Calculated properties

Compound & Space group & System & experiment & Method & Calculated bandgap energy [eV] \\
\hline
RbLuSeTe & Pmm2, orthorhombic & - & - & TPSS & 1.99 \\
MoWS2Se2 & P-6m2, hexagonal & - & MoWS2Se2 (alloy, P63/mmc): optical gap = 1.74 eV (nanostructure, UV-Vis absorbance) & optB86b-vdW & 0.62 \\
InPS4 & I-4 & +1.5% uniaxial strain along [001] & unstrained InPS4 (I-4): band gap = 3.44 eV & PBE0@PBE & 4.09 \\
layered perovskite Sr2MoO4 & I4/mmm & -3% biaxial strain in the (001) plane & unstrained Sr2MoO4 (I4/mmm): band gap = 0 eV (a metal, no gap) & GGA-PBEsol & 0.00 \\
wurtzite GaP & - & - & GaP (P63mc): band gap = 2.19 eV (nanostructure, film, 10 K, photoluminescence excitation) & GW (G₀W₀@PBE) & 2.05 \\
ZrTi3Se8 & C222 & - & - & GGA-PBE & 0.00 \\
Sr2ZrTiO6 & Fm-3m & on the lattice of Ba2ZrTiO6 & - & HSEsol & 3.66 \\
TaTiGe2 & Immm & - & - & SCAN & 0.00 \\